First-principles data

Within PBE, PbGeSi6 (P3m1) is found to have a cell volume per atom of 23 Å³ per atom.

Within LDA, 1T-titanium diselenide is found to have a cell volume per atom of 20 Å³ per atom. When TiSe2 (P-3m1) is measured, the volume is 21.60 Å³/atom (diffraction).